formula & space group & system & theory & remark & result & expt. \\
\hline
YGa2N3 & P3m1 & neutral N interstitial, 24-atom cell & DFT-HSE06 & - & calculated maximum gap around the Fermi energy 1.435 eV; calculated HOMO-LUMO gap 1.435 eV; net spin magnetic moment per cell 1 μB; maximum local spin moment 0.308 μB & - \\
InGaAl2N4 & P-42m & neutral N vacancy, 32-atom cell & AM05 & - & calculated maximum gap around the Fermi energy 2.398 eV; calculated HOMO-LUMO gap 0.000 eV & - \\
galena (PbS) & Fm-3m & As substituting for S, 1 in 16 & DFT-PBE & - & calculated maximum gap around the Fermi energy 0.209 eV; calculated HOMO-LUMO gap 0.000 eV & undoped PbS (Fm-3m): band gap 0.42 eV (300 K) \\
Zn$_{3}$S$_{2}$Se & Cm & V$_{S}^{×}$ (site 1 of 2), under +1.2% of biaxial strain in the (11-20) plane ({110} on the underlying cubic axes), 24-atom cell & DFT (LDA) & - & calculated maximum gap around the Fermi energy 1.064 eV; calculated HOMO-LUMO gap 1.064 eV & - \\
TaVO$_{5}$ & Pnma & Sn$_{Ta}$, 1 in 4 & DFT-HSE06 & - & calculated maximum gap around the Fermi energy 2.349 eV; calculated HOMO-LUMO gap 0.000 eV; maximum local spin moment 0.227 μB & - \\
ordered Hf$_{0.75}$Ti$_{0.25}$O$_{2}$ & Fmm2 & Bi$_{Hf}$ (8-fold site), 1 in 6 & DFT-HSE06 & - & calculated maximum gap around the Fermi energy 3.679 eV; calculated HOMO-LUMO gap 0.000 eV & - \\
ordered Si$_{0.875}$Ge$_{0.125}$ & Cm & - & PBE0@PBE & - & calculated maximum gap around the Fermi energy 1.586 eV; calculated HOMO-LUMO gap 1.586 eV & - \\
Ga$_{3}$AlP$_{2}$As$_{2}$ & R3m & As$_{P}^{×}$ (site 2 of 2), 32-atom cell & HSE06@PBE & - & calculated maximum gap around the Fermi energy 1.939 eV; calculated HOMO-LUMO gap 1.939 eV & - \\
BiF$_{5}$ & I4/m & - & optB88-vdW & - & calculated maximum gap around the Fermi energy 3.700 eV; calculated HOMO-LUMO gap 1.916 eV & - \\
LaYAl$_{2}$O$_{6}$ & R32 & - & DFT (LDA) & - & calculated maximum gap around the Fermi energy 4.578 eV; calculated HOMO-LUMO gap 4.578 eV & - \\
α-Ge$_{3}$N$_{4}$ & - & V$_{N}^{×}$ (site 4 of 4), 28-atom cell & DFT-PBEsol & doubtful: the moment doesn't fit the electron count, so bands are partly filled on this k-mesh & calculated maximum gap around the Fermi energy 1.444 eV; calculated HOMO-LUMO gap 0.000 eV & - \\
PbSiC2 & P-4m2 & neutral Pb interstitial, 32-atom cell & DFT-PBE & - & calculated maximum gap around the Fermi energy 0.376 eV; calculated HOMO-LUMO gap 0.000 eV & - \\
TiSiC$_{2}$ & P3m1 & P$_{C}$ (site 2 of 6), 1 in 18 & HSE03 & - & calculated maximum gap around the Fermi energy 0.969 eV; calculated HOMO-LUMO gap 0.000 eV; net spin magnetic moment per cell 1 μB; maximum local spin moment 0.172 μB & - \\
AlF3 & Cmcm & - & HSE06@PBE & - & calculated maximum gap around the Fermi energy 9.997 eV; calculated HOMO-LUMO gap 9.997 eV & AlF3 (R-3c): band gap 11.0 eV (approximate value) \\
NaLaOSe & R3m & - & r2SCANh & - & calculated maximum gap around the Fermi energy 3.164 eV; calculated HOMO-LUMO gap 3.164 eV & - \\
In$_{4}$GaAlAs$_{6}$ & P3m1 & Si$_{In}$ (site 3 of 4), 1 in 12 & rSCAN & - & calculated maximum gap around the Fermi energy 0.387 eV; calculated HOMO-LUMO gap 0.000 eV & - \\
InAl$_{2}$N$_{3}$ & Cm & C$_{N}$ (site 2 of 6), 1 in 18 & DFT-r2SCAN & - & calculated maximum gap around the Fermi energy 0.856 eV & - \\
bulk Janus 2H-MoSSe & - & Sb$_{S}$, 1 in 8 & GFN1-xTB (tight binding) & - & calculated maximum gap around the Fermi energy 0.737 eV; calculated HOMO-LUMO gap 0.000 eV & MoSSe (Janus 1H monolayer, P3m1): optical gap 1.75 eV (monolayer, 77 K, photoluminescence) \\
ordered Ga$_{0.75}$Al$_{0.25}$N & P3m1 & C$_{N}$ (site 3 of 4), 1 in 16 & PBE0 & - & calculated maximum gap around the Fermi energy 2.535 eV; calculated HOMO-LUMO gap 0.000 eV; net spin magnetic moment per cell 1 μB; maximum local spin moment 0.320 μB & Ga0.75Al0.25N (alloy, amorphous): optical gap 4.1 eV (film, from transmission cutoff near 300 nm, UV-visible transmission) \\
spinel ZnIn$_{2}$O$_{4}$ & Fd-3m & - & DFT-PBEsol & - & calculated maximum gap around the Fermi energy 1.245 eV; calculated HOMO-LUMO gap 1.245 eV & - \\
CuPt-ordered GaP$_{0.5}$As$_{0.5}$ & R3m & - & HSE06@PBE & - & calculated maximum gap around the Fermi energy 1.796 eV; calculated HOMO-LUMO gap 1.796 eV & GaP0.5As0.5 (alloy, F-43m): band gap 2.0 eV (300 K) \\
Al2AsSb & R3m & - & PBEsol0 & - & calculated maximum gap around the Fermi energy 1.809 eV; calculated HOMO-LUMO gap 1.809 eV & - \\
ordered Ge$_{0.5}$Si$_{2.5}$N$_{4}$ & Pm & - & PBE0@PBE & - & calculated maximum gap around the Fermi energy 6.317 eV; calculated HOMO-LUMO gap 6.317 eV & - \\
SiO2 & C2 & Ga substituting for Si (site 3 of 3), 1 in 8 & r2SCAN0 & - & calculated maximum gap around the Fermi energy 6.469 eV; calculated HOMO-LUMO gap 1.043 eV; net spin magnetic moment per cell 1 μB; maximum local spin moment 0.243 μB & undoped SiO2 (hexagonal, P3121): band gap 8.9 eV (direct) \\
Ge2SiN4 & Imma & Ga substituting for Si, 1 in 4 & PBEsol+D3 & - & calculated maximum gap around the Fermi energy 1.884 eV; calculated HOMO-LUMO gap 0.000 eV & - \\
MgAl$_{2}$O$_{4}$ & Imma & Mg$_{Al}^{×}$ (4-fold site), 28-atom cell & DFT-PBE & doubtful: the moment doesn't fit the electron count, so bands are partly filled on this k-mesh & calculated maximum gap around the Fermi energy 4.946 eV; calculated HOMO-LUMO gap 0.000 eV & - \\
ordered W$_{0.5}$Mo$_{0.5}$Te$_{2}$ & P-6m2 & - & HSEsol & - & calculated maximum gap around the Fermi energy 1.180 eV; calculated HOMO-LUMO gap 1.180 eV & - \\
InGaZnO$_{4}$ & R3m & - & HSEsol & - & calculated maximum gap around the Fermi energy 2.890 eV; calculated HOMO-LUMO gap 2.890 eV & InGaZnO4 (R-3m): band gap 3.5 eV (single crystal) \\
ZnGa$_{2}$Se$_{4}$ & I-4 & In$_{Zn}$, under +3% of biaxial strain in the (001) plane, 1 in 5 & DFT-r2SCAN & - & calculated maximum gap around the Fermi energy 1.514 eV; calculated HOMO-LUMO gap 0.000 eV & undoped ZnGa2Se4 (defect chalcopyrite, I-4): band gap 2.2 eV (298 K, approximate) \\
ordered Sn$_{0.4}$Si$_{0.6}$ & C2/m & - & DFT-r2SCAN & - & calculated maximum gap around the Fermi energy 0.425 eV; calculated HOMO-LUMO gap 0.425 eV & - \\
TiVP4O14 & P1 & neutral V-on-P antisite (site 2 of 4), 40-atom cell & PBE0 & doubtful & calculated maximum gap around the Fermi energy 3.693 eV & - \\
CrFeO$_{3}$ & R-3 & - & DFT-r2SCAN & - & calculated maximum gap around the Fermi energy 0.912 eV; calculated HOMO-LUMO gap 0.912 eV & CrFeO3 (alloy, R-3c): band gap 1.67 eV (diffuse reflectance at room temperature) \\